First-principles data

Within GW (G₀W₀@PBE), ScAlGa2N4 [Pm] is found to have a theoretical band gap of 3.76 eV.
Within PBE, ScTaC<sub>2</sub> [No. 194] (biaxially strained by -1% in the (11-20) plane) is found to have a DOS within ~0.2 eV of E<sub>F</sub> of 0.149 states/eV per atom, a strain energy of 3.557 meV atom⁻¹ and a ⟨σ<sub>∥</sub>⟩ (tension positive) of -4.811 GPa.
Within Stillinger-Weber (force field), Cd5S4Se [R3m] (+0.8% biaxial strain in the (10-10) plane) is found to have an atomic volume of 25.7 Å3/atom.
Within r2SCAN, In<sub>2</sub>GaAlP<sub>4</sub> [No. 1] (Cm chemical order, 46% hetero-pairs) is found to have a theoretical band gap of 1.37 eV. In experiments on Al0.25Ga0.25In0.5P (alloy, F-43m), the band gap is 2.25 eV (disordered alloy, at direct-indirect crossover composition).
BaCuPbO<sub>4</sub> [No. 107] ((100) in-plane biaxial strain of +2.25%, no out-of-plane cell relaxation) was studied in PBEsol, where its average nearest-neighbour interatomic distance equals 2.116 Å, its shortest Ba–neighbor distance in the first coordination shell equals 2.611 Å and its maximum distance from Ba to its first-shell neighbors equals 2.852 Å.
Within optB86b-vdW, SrCaTi2O6 [P4/mmm] (on the lattice of BaCaTi2O6) (remark: doubtful) is found to have a m<sub>h</sub>* (harmonic average over directions) of 1.193 m_0.
Within vdW-DF2, PtNiSi [No. 216] (biaxially strained by +3% in the (110) plane) is found to have a DOS within ~0.2 eV of E<sub>F</sub> of 0.451 states/eV per atom and a mean carrier speed at the Fermi energy of 6.274 10⁵ m/s.
CsMgCl<sub>3</sub> [No. 166] was studied in MACE-MPA-0 (machine-learned potential), where its minimum optical phonon frequency ω<sub>min</sub> at the Γ point (imaginary modes negative) equals 43.06 cm^-1.
Within LDA, Ba<sub>2</sub>SrSn<sub>3</sub>O<sub>9</sub> [No. 164] (remark: doubtful: it includes the strain energy of another functional's geometry) is found to have an enthalpy of formation of -2.54 eV atom⁻¹.
Within PBEsol, RuCuAl4 [Cmmm] is found to have an atomic volume of 13.9 Å3/atom.
Within PBEsol, cubic NbN (remark: doubtful) is found to have a DOS within ~0.2 eV of E<sub>F</sub> of 0.433 states/eV per atom, an elastic stiffness c11 of 716.2 GPa, a Hill-averaged Poisson ratio of 0.321 and a speed of sound (longitudinal, polycrystalline) of 7.830 km s⁻¹. In the lab, it shows a C11 of 608 GPa (295 K, neutron scattering) and a Poisson's ratio of 0.26 (sound velocity). In the lab, NbN (hexagonal epsilon-NbN, P63/mmc) shows a longitudinal speed of sound of 8.77 km/s (ceramic, 300 K, ultrasonic interferometry).
LiBiI4 [Imma] (-1% biaxial strain in the (001) plane) was studied in PET-OMat-S (machine-learned potential), where its atomic volume equals 40.3 Å3/atom.
Within PBE, LiYTa [No. 194] (constrained to the LiScTa lattice) is found to have a DOS within ~0.2 eV of E<sub>F</sub> of 1.163 states/eV per atom.
Within r2SCAN, Cs<sub>2</sub>Pb<sub>2</sub>Br<sub>3</sub>I<sub>3</sub> [No. 47] (external pressure of 0.5 GPa) is found to have an atomic volume of 45.3 Å3/atom.
Within PBE, alpha-quartz BeF2 [P3121] is found to have a minimum optical phonon frequency ω<sub>min</sub> at the Γ point (imaginary modes negative) of 85.32 cm^-1.
Within PBEsol, Sn<sub>2</sub>GeSi [No. 115] (ε = +1% along [110], all other strain components zero) is found to have a strain energy of 0.621 meV atom⁻¹ and a uniaxial stress (tension positive) of 0.896 GPa.
Within PET-OMat-S (machine-learned potential), Ag<sub>5</sub>Ge<sub>2</sub> [No. 166] (biaxially strained by -1% in the (10-10) plane) is found to have an atomic volume of 18.9 Å3/atom.
Within rVV10, Heusler LiAg<sub>2</sub>Sn is found to have a DOS within ~0.2 eV of E<sub>F</sub> of 0.243 states/eV per atom and a mean carrier speed at the Fermi energy of 11.38 10⁵ m/s.
Within PBE, ScInN2 [P3m1] (+2.4% biaxial strain in the (0001) plane) is found to have a minimum optical phonon frequency ω<sub>min</sub> at the Γ point (imaginary modes negative) of 129.2 cm^-1.
Within PBE, C15 ZrFe2 [Fd-3m] (-0.75% uniaxial strain along [110]) is found to have a net magnetic moment μ of 1.03 μB per atom. As measured, unstrained ZrFe2 (Fd-3m) has a net moment of 1.05 μB/atom (at 4.2 K).
Within PBE, BaLaZn<sub>2</sub>Ge<sub>2</sub> [No. 187] (constrained to the BaSrZn<sub>2</sub>Ge<sub>2</sub> lattice) is found to have a theoretical band gap of 0.00 eV.
Within LDA, Ge<sub>3</sub>C [No. 115] (remark: doubtful) is found to have a DOS within ~0.2 eV of E<sub>F</sub> of 0.029 states/eV per atom.
Within PBE0, NaMnBi [No. 129] is found to have a theoretical direct band gap of 1.783 eV and a highest spin magnetic moment among all atomic sites of 4.339 μB. When NaMnBi (P4/nmm) is measured, the ordered moment is 4.58 μB (PbFCl type, for Mn, extrapolated to 0 K).
Sn<sub>3</sub>STe<sub>2</sub> [No. 139] was studied in AM05, where its theoretical band gap equals 0.00 eV.